the praseodymium cobalt platinum oxide Pr<sub>2</sub>CoPtO<sub>6</sub> (P2<sub>1</sub>/c) was studied in r²SCAN+U, where its average volume per atom equals 12.5 Å^3/atom.
Within GGA-PBE, BHfNRe (Cmcm) is found to have a theoretical band gap of 0.00 eV.
Within r²SCAN+U, the potassium samarium nickel oxide KSm<sub>2</sub>NiO<sub>5</sub> (Pnma) (remark: 4f levels left out) is found to have a theoretical smallest direct gap of 0.81 eV.
Within r²SCAN+U, the barium manganese technetium oxide Ba<sub>2</sub>MnTcO<sub>6</sub> (P-6m2) is found to have a highest magnetic moment on any atom of 2.54 μB, a magnetisation μ<sub>0M</sub> of 0.00 T and a lowest energy among non-FM spin configurations, referenced to FM of -141 meV per magnetic atom.
the Cr-Mn-Rh compound Cr<sub>3</sub>Mn<sub>2</sub>Rh (P4/mmm) was studied in r²SCAN, where its average volume per atom equals 13.7 Å^3/atom.
the scandium iron carbide ScFeC (P4<sub>2</sub>/mmc) was studied in r²SCAN, where its net spin moment equals 0.00 Bohr magnetons per atom.
Within r²SCAN, Cs<sub>4</sub>O<sub>7</sub>P<sub>2</sub> (C2) is found to have a net spin moment of 0.00 Bohr magnetons per atom.
PbS2 (P-3m1) was studied in r²SCAN+rVV10, where its formation energy per atom equals -0.09 eV per atom.
Within r²SCAN, RhB (P63/mmc) is found to have a modulus of rigidity (G) of 114 GPa and a tensile modulus of 302 GPa.
Within r²SCAN+rVV10, FeNbO4 (C2/m) is found to have an average volume per atom of 12.7 Å^3/atom. Measurements on it find a volume of 12.11 Å³/atom (diffraction).
Within r²SCAN, the Zr-W-Sn compound Zr<sub>2</sub>WSn (F-43m) is found to have a net spin moment of 0.00 Bohr magnetons per atom.
Within GGA-PBE, the strontium manganese nickel antimonide Sr<sub>2</sub>Mn<sub>2</sub>NiSb<sub>4</sub> (P4mm) is found to have a net spin moment of 0.00 Bohr magnetons per atom.
Within GGA-PBE, the titanium osmium boride TiOsB (Cmcm) is found to have a net spin moment of 0.00 Bohr magnetons per atom.
Within the Hubbard-I limit (on PBEsol, with multiplets scaled to measurement), the La-Sm-Cu-Bi compound La<sub>2</sub>Sm<sub>3</sub>CuBi<sub>3</sub> (P6<sub>3</sub>/mcm) is found to have an unoccupied 4f state energy measured from the Fermi energy of 0.51 eV and a rare-earth valence (Hubbard-I) of 3.
Within r²SCAN, the lithium europium germanide Li<sub>2</sub>EuGe (Fm-3m) is found to have a net spin moment of 1.75 Bohr magnetons per atom.
Fe3Si2 (C2/m) was studied in r²SCAN, where its net spin moment equals 0.00 Bohr magnetons per atom.
Within r²SCAN, the lithium cobalt palladium fluoride LiCoPdF<sub>6</sub> (P-31c) is found to have a mass per unit volume of 4.82 g cm⁻³, a formation energy with respect to competing phases of -17 meV atom⁻¹ and a crystal binding energy relative to isolated atoms of 3.92 eV per atom.
Within the RPA on formation and cohesion (on PBEsol's orbitals), the Sr-Pd-Au compound SrPd<sub>2</sub>Au<sub>3</sub> (P6/mmm) is found to have a RPA cohesive energy of 3.52 eV per atom and a RPA energy of formation ΔE<sub>f</sub> of -0.49 eV per atom.
the strontium copper iron oxide Sr<sub>2</sub>Cu<sub>3</sub>Fe<sub>3</sub>O<sub>8</sub> (P-3) was studied in r²SCAN, where its average volume per atom equals 16.3 Å^3/atom.
the rubidium sodium oxide RbNa<sub>5</sub>O<sub>3</sub> (P3m1) was studied in GGA-PBE, where its mass per unit volume equals 2.60 g cm⁻³, its formation energy with respect to competing phases equals 27 meV atom⁻¹ and its crystal binding energy relative to isolated atoms equals 2.85 eV per atom.
KZnFeF6 (Imma) was studied in r²SCAN+U, where its theoretical band gap equals 2.88 eV.
Within r²SCAN, the yttrium titanium oxide YTi<sub>2</sub>O<sub>4</sub> (Cmcm) is found to have a theoretical band gap of 0.24 eV.
Within r²SCAN, the vanadium palladium phosphide V<sub>4</sub>PdP<sub>5</sub> (P6<sub>3</sub>/mmc) is found to have a formation energy per atom of -0.78 eV per atom.
NaCl3 (P212121) was studied in r²SCAN, where its average volume per atom equals 27.2 Å^3/atom.